compound & space group & case & theory & remark & result & measured \\
\hline
PdGe & P4/nmm, #129 & - & RPA@r²SCAN & doubtful: it includes the strain energy of another functional's geometry & ΔE$_{f}$ -0.37 eV/atom & - \\
TaW4Mo & P-3m1 & - & BLYP & - & average volume per atom 16.9 Å^3/atom & - \\
2H-AlP & - & -1% (0001) biaxial strain & PET-OMat-S (machine-learned potential) & - & average volume per atom 20.6 Å^3/atom & - \\
PtSe & P4$_{2}$/mmc, #131 & keeping the PtS lattice & DFT (r2SCAN) & - & calculated bandgap energy 0.65 eV & - \\
pyrochlore Lu$_{2}$Ti$_{2}$O$_{7}$ & - & +1% (001) biaxial strain & r²SCAN+D3(BJ)-ATM & - & calculated lowest direct band-gap energy E$_{dir}$ 3.022 eV & - \\
CsO & Immm, #71 & - & DFT-PBEsol & without LO-TO splitting & top zone-centre optical mode 837 cm⁻¹ & highest zone-centre phonon 742.5 cm⁻¹ (powder, Raman) \\
Ag$_{2}$NaAsSe$_{4}$ & I$\bar{4}$, #82 & keeping the Ag$_{2}$CuAsSe$_{4}$ lattice & DFT (r2SCAN) & - & lowest optical phonon frequency at Γ (imaginary shown as negative) -46.68 cm⁻¹ & - \\
SrW$_{2}$O$_{6}$ & C2/m, #12 & biaxially strained by -1.5% in the (001) plane, cell otherwise fixed & hybrid DFT (HSE06) & - & calculated bandgap energy 2.53 eV & - \\
TaSi & Pnma & +0.5% uniaxial strain along [001] & SevenNet-0 (machine-learned potential) & - & lowest optical phonon frequency at Γ (imaginary shown as negative) 42.23 cm⁻¹ & - \\
V$_{2}$NbSb & Ama2, #40 & keeping the Ti$_{2}$NbSb lattice & optB88-vdW & - & near-Fermi-level density of states (DOS, window half-width ≈ 0.2 eV) 0.769 states/eV per atom & - \\
β-MoB & - & -0.8% (001) biaxial strain & DFT (r2SCAN) & - & average volume per atom 10.2 Å^3/atom & unstrained MoB (I41/amd): volume 10.23 Å³/atom (diffraction) \\
SrLaYF$_{8}$ & C2, #5 & - & DFT-PBEsol & - & one-third of the trace of the high-frequency dielectric tensor 2.612; directionally averaged long-wavelength refractive index 1.616 & - \\
SrPtTeO$_{6}$ & P312, #149 & biaxially strained by -4.5% in the (0001) plane, cell otherwise fixed & r²SCAN+D3(BJ) & - & strain energy 68.77 meV/atom; ⟨σ$_{∥}$⟩ (tension positive) -19.00 GPa & - \\
SrMgGa$_{3}$ & I$\bar{4}$m2, #119 & keeping the SrMgAl$_{3}$ lattice & DFT (r2SCAN) & - & average nearest-neighbor distance ⟨d$_{NN}$⟩ 2.837 Å; Ga-site bond distance averaged over the first neighbor shell 2.750 Å & - \\
Mg$_{2}$ScSn & P4/mmm, #123 & biaxially strained by +2.4% in the (001) plane, cell otherwise fixed & hybrid DFT (HSE06) & - & near-Fermi-level density of states (DOS, window half-width ≈ 0.2 eV) 0.306 states/eV per atom; average v$_{F}$ 7.781 10⁵ m/s; strain energy 12.21 meV/atom; ⟨σ$_{∥}$⟩ (tension positive) 3.455 GPa & - \\
Ga$_{2}$AlSbTe$_{3}$ & Cm, #8 & - & PET-OMAD-S (machine-learned potential) & - & Voigt–Reuss–Hill shear modulus 19.13 GPa; VRH Young's modulus 47.19 GPa; Poisson's ratio ν$_{H}$ in the Hill approximation 0.233; aggregate compressional wave velocity V$_{P}$ 3.235 km/s; v$_{t}$ (polycrystal) 1.909 km/s; elastic-constant Debye temperature T$_{D}$ 201.9 K & - \\
Y$_{3}$Li$_{2}$Ag & P4/mmm, #123 & - & DFT (r2SCAN) & - & ΔE$_{f}$ -0.04 eV/atom & - \\
YNi$_{3}$Zn$_{2}$ & P6/mmm, #191 & - & DFT-PBEsol & - & lowest optical phonon frequency at Γ (imaginary shown as negative) -36.56 cm⁻¹ & - \\
YSi$_{2}$Ge$_{2}$ & P$\bar{3}$m1, #164 & - & vdW-DF2 & - & calculated bandgap energy 0.00 eV & - \\
CdSnPAs & R3m & - & r²SCAN+D3(BJ)-ATM & - & near-Fermi-level density of states (DOS, window half-width ≈ 0.2 eV) 0.053 states/eV per atom & - \\
Sn$_{4}$SiGe$_{3}$ & R3m, #160 & - & MS0 & - & average volume per atom 28.3 Å^3/atom & - \\
Pt$_{7}$Ni & Fm$\bar{3}$m, #225 & - & rMS-RPBEl & - & spin polarisation near the Fermi level -26.81 %; largest local magnetic moment (spin contribution) 1.094 Bohr magnetons & - \\
BaZn$_{2}$As$_{2}$ & P4/mmm, #123 & - & DFT-PBEsol & doubtful & near-Fermi-level density of states (DOS, window half-width ≈ 0.2 eV) 0.299 states/eV per atom & - \\
Sc2Si3Ge & R-3m & - & AM05 & - & near-Fermi-level density of states (DOS, window half-width ≈ 0.2 eV) 0.805 states/eV per atom & - \\
Zn$_{2}$SnSiN$_{4}$ & I$\bar{4}$, #82 & +1% (001) biaxial strain & r²SCAN+D3(BJ) & without LO-TO splitting & top zone-centre optical mode 800 cm⁻¹ & - \\
CaYRh$_{4}$ & F$\bar{4}$3m, #216 & - & DFT (LDA) & - & near-Fermi-level density of states (DOS, window half-width ≈ 0.4 eV) 0.888 states/eV per atom & - \\
B$_{4}$P$_{2}$AsSb & R3m, #160 & - & DFT-PBEsol & - & Voigt–Reuss–Hill shear modulus 124.4 GPa; VRH Young's modulus 288.1 GPa; elastic constant C$_{11}$ 316.2 GPa; elastic constant C$_{12}$ 56.85 GPa; elastic constant C$_{13}$ 42.79 GPa & - \\
Hf$_{2}$TiSi$_{6}$ & C222, #21 & - & SevenNet-0 (machine-learned potential) & - & compression modulus 142 GPa & - \\
CdSrBiAsO6 & R3 & - & HISS+SOC & - & calculated lowest direct band-gap energy E$_{dir}$ 4.131 eV & - \\
cubic diamond (C) & - & strained +3.38% in shear between [001] and [110] & N12 & - & strain energy 10.92 meV/atom; shear stress 18.80 GPa & - \\
BaAgZn2Ga & Imm2 & - & MACE-MPA-0 (machine-learned potential) & - & lowest optical phonon frequency at Γ (imaginary shown as negative) 41.65 cm⁻¹ & - \\
Re$_{3}$Si$_{4}$ & I4/mmm, #139 & - & DFT (r2SCAN) & - & lowest optical phonon frequency at Γ (imaginary shown as negative) 66.69 cm⁻¹ & - \\